DFT results

When D023 zirconium trialuminide (space group I4/mmm) ((001) plane strained biaxially by +4.5%, remaining dimensions unchanged) is calculated with PET-MAD-S 1.6 (machine-learned potential), the E$_{strained}$ − E$_{unstrained}$ is 50.62 meV/atom and the mean biaxial stress (tension positive) is 9.644 GPa.
When vacancy-ordered double perovskite Cs2SnCl6 (space group Fm-3m) is calculated with r²SCAN, the volume is 31.9 Å3/atom. As measured, Cs2SnCl6 (Fm-3m) has a volume of 30.77 Å³/atom (diffraction).
We ran PBEsol+D3(BJ) on Sr$_{2}$NaSiI (space group P4mm) (uniaxial strain ε = +2% along [001]) (remark: without LO-TO splitting) and found that its highest-frequency Γ mode without LO–TO splitting is 292 cm^-1.
When B1 lithium chloride is calculated with GGA-PBE, the static relative permittivity is 15.0. In the lab, LiCl (Fm-3m) shows a static permittivity of 11.86 (293 K).
When AsTe (space group Fm-3m) (+1% biaxial strain in the (001) plane, other dimensions held) is calculated with GGA-PBEsol, the lowest optical phonon frequency at Γ (imaginary shown as negative) is 142.9 cm^-1.
When Ti6GaBSb (space group P-6) (-1% uniaxial strain along [0001]) is calculated with MACE-MPA-0 (machine-learned potential), the E$_{strained}$ − E$_{unstrained}$ is 0.502 meV/atom and the uniaxial stress (tension positive) is -1.015 GPa.
We ran RPBE on LiInH$_{2}$F$_{2}$ (space group R3m) (under 8 GPa pressure) and found that its effective mass of electrons is 0.49 m₀.
We ran SevenNet-l3i5 (machine-learned potential) on Al$_{2}$In$_{4}$N$_{3}$Sb$_{3}$ (space group Cm) and found that its modulus of rigidity (Hill average) is 12.17 GPa and its polycrystalline Young's modulus (Hill) is 33.10 GPa.
We ran r²SCAN on wurtzite tin carbide and found that its volume is 16.1 Å3/atom.
We ran MS2 on rock-salt SnSe (space group Fm-3m) and found that its volume is 26.6 Å3/atom. When it is measured, the volume is 27.27 Å³/atom (diffraction).
When europium cobalt carbide (EuCo$_{4}$C$_{4}$) (space group P4$_{2}$/nmc) is calculated with PBE+U, the volume is 9.4 Å3/atom.
When hafnium titanium niobium nitride (HfTiNb$_{2}$N$_{4}$) (space group P2/m) is calculated with GGA-PBEsol, the ΔH$_{f}$ is -1.82 eV/atom.
When tantalum niobium molybdenum sulfide (TaNbMo$_{2}$S$_{8}$) (space group Imm2) ((010) plane strained biaxially by +2%) is calculated with rev-vdW-DF2 (remark: doubtful), the D(E) averaged from about 0.4 eV below to about 0.4 eV above E$_{F}$ is 0.351 states/eV per atom.
We ran GGA-PBEsol on YTaO4 (space group P-4m2) and found that its volume is 11.2 Å3/atom. Measurements on YTaO4 (P2/c) find a volume of 12.22 Å³/atom (diffraction).
When Fe$_{2}$CoPtNi$_{4}$ intermetallic (space group Pmm2) is calculated with MACE-MPA-0 (machine-learned potential), the ΔH$_{f}$ is -0.11 eV/atom.
When AsSbSTe$_{2}$ (space group R3m) is calculated with SevenNet-0+D3(BJ) (machine-learned potential), the modulus of rigidity (Hill average) is 6.24 GPa, the polycrystalline Young's modulus (Hill) is 17.78 GPa, the elastic stiffness c11 is 57.80 GPa, the elastic stiffness c12 is 43.91 GPa, the elastic stiffness c13 is 29.68 GPa and the elastic stiffness c33 is 42.84 GPa.
We ran PBE+D3(BJ) on ReVS2Se2 (space group P3m1) (at 1.5 GPa) and found that its D(E) averaged from about 0.2 eV below to about 0.2 eV above E$_{F}$ is 0.868 states/eV per atom.
When mercury zinc oxide (HgZn$_{2}$O$_{3}$) (space group C2) is calculated with MACE-MPA-0 (machine-learned potential) (remark: without LO-TO splitting), the highest-frequency Γ mode without LO–TO splitting is 472 cm^-1.
When BaSi2 (space group R-3m) is calculated with r²SCAN, the ΔH$_{f}$ is -0.36 eV/atom. When BaSi2 (Pnma) is measured, the formation enthalpy is -140 kJ/mol (powder, Knudsen effusion vapour pressures).
When PbCdTe2 (space group R-3m) (+1.5% biaxial strain in the (0001) plane) is calculated with LDA, the volume is 29.9 Å3/atom.
We ran optB88-vdW on Al$_{6}$AsP$_{2}$Sb$_{3}$ (space group Cm) (uniaxial strain ε = +1.6% along [001]) and found that its calculated minimum direct band gap is 0.358 eV.
We ran GGA-PBE on nickel aluminum arsenide (Ni$_{2}$AlAs) (space group Pmn2$_{1}$) ((001) plane strained biaxially by +0.8%) and found that its maximum distance from Al to its first-shell neighbors is 2.840 Å and its lattice strain Δd/d$_{0}$ of the (001) planes is -0.936 %.
We ran PET-MAD-S 1.6 (machine-learned potential) on cesium silver oxide (CsAgO) (space group I4/mmm) ((001) plane strained biaxially by +2%, remaining dimensions unchanged) and found that its lowest optical phonon frequency at Γ (imaginary shown as negative) is 37.08 cm^-1.
We ran GGA-PBE on molybdenum chromium antimonide (MoCrSb$_{4}$) (space group P2) ((010) plane strained biaxially by -3%) and found that its total magnetic moment per atom is 0.00 μB per atom.